DFT results

We ran r2SCAN+rVV10 on VRuPt2 (P4/mmm) (remark: doubtful) and found that its formation energy is -0.44 eV per atom.
We ran HSE06+D3(BJ) on Fe2Ta2Te5Se (Pm) and found that its formation energy is -0.39 eV per atom.
When Ta4GaGeC2 (P-6m2) is calculated with r²SCAN, the formation energy is -0.57 eV per atom.
We ran GGA-PBEsol on NbCd2 (P6/mmm) and found that its formation energy is 0.30 eV per atom.
We ran SCAN on Ti2AlO (P63/mmc) (remark: doubtful: it includes the strain energy of another functional's geometry) and found that its formation energy is -1.64 eV per atom.
When ZrPtS3Te (P3m1) is calculated with r2SCAN+D3(BJ), the formation energy is -1.12 eV per atom.
When Sr2HfS4 (Pbam) is calculated with LDA (remark: doubtful: it includes the strain energy of another functional's geometry), the formation energy is -2.04 eV per atom.
When KLiBe2Sb2 (P-3m1) is calculated with r²SCAN, the formation energy is -0.32 eV per atom.
When Ta2AuZn (Cmm2) is calculated with r²SCAN, the formation energy is -0.09 eV per atom.
When InBiTe2 (C2/m) is calculated with LDA (remark: doubtful: it includes the strain energy of another functional's geometry), the formation energy is -0.10 eV per atom.
We ran r²SCAN on α-TiAu and found that its formation energy is -0.48 eV per atom.
We ran r²SCAN on BeAg2PbTe3Se (P1) and found that its formation energy is -0.24 eV per atom.
We ran GGA-PBEsol on Rb2Na2SeTe (P4mm) and found that its formation energy is -1.03 eV per atom.
When CdY2PbO6 (R3) is calculated with GGA-PBEsol, the formation energy is -2.29 eV per atom.
When Ca2CrMoO8 (I-4m2) is calculated with r²SCAN, the formation energy is -2.61 eV per atom.
We ran r²SCAN on RbCsGaF5 (Pmmm) and found that its formation energy is -3.05 eV per atom.
We ran HSE on BaGa2 (Fd-3m) (remark: doubtful: it includes the strain energy of another functional's geometry) and found that its formation energy is -0.40 eV per atom.
When Al4AsSb3 (Pmm2) is calculated with rSCAN (remark: doubtful: it includes the strain energy of another functional's geometry), the formation energy is -0.36 eV per atom.
When Cu6SnMoSe4S4 (Imm2) is calculated with PET-MAD-S 1.6 (machine-learned potential), the formation energy is -0.44 eV per atom.
We ran MACE-MPA-0 (machine-learned potential) on RbKLi2Se2 (P4mm) and found that its formation energy is -1.21 eV per atom.
When LiZnBO3 (P-1) is calculated with GGA-PBEsol, the formation energy is -2.11 eV per atom.
When Hg5STe4 (R3m) is calculated with GGA-PBEsol, the formation energy is -0.13 eV per atom.
We ran optB88-vdW on rock-salt GaN (remark: doubtful: it includes the strain energy of another functional's geometry) and found that its formation energy is -0.06 eV per atom. Experimentally, GaN (P63mc) has a formation enthalpy of -160 kJ/mol, or -0.81 eV/atom (298 K, thermochemical tables).
When Ti3Os (Immm) is calculated with HSE, the formation energy is -0.48 eV per atom.
We ran HSE06+D3(BJ) on ZrTiS6 (Pm) and found that its formation energy is -1.41 eV per atom.
We ran LDA on Cu2MgGeS2Te2 (Fmm2) (remark: doubtful: it includes the strain energy of another functional's geometry) and found that its formation energy is -0.37 eV per atom.
When Ba3NbSn2O9 (P-3m1) is calculated with r²SCAN, the formation energy is -2.63 eV per atom.
When CoRuPd4Al6 (I4/mmm) is calculated with r²SCAN, the formation energy is -0.82 eV per atom.
When Cs3Au2Br (Immm) is calculated with r²SCAN, the formation energy is -0.91 eV per atom.
We ran LDA on GeZr2S3Se3 (P3m1) (remark: doubtful: it includes the strain energy of another functional's geometry) and found that its formation energy is -1.06 eV per atom.
We ran r2SCAN+D3(BJ) on Li7TaO6 (R3) (remark: doubtful: it includes the strain energy of another functional's geometry) and found that its formation energy is -2.43 eV per atom.
We ran r²SCAN on Nb3Ru4Al (Cmmm) and found that its formation energy is -0.46 eV per atom.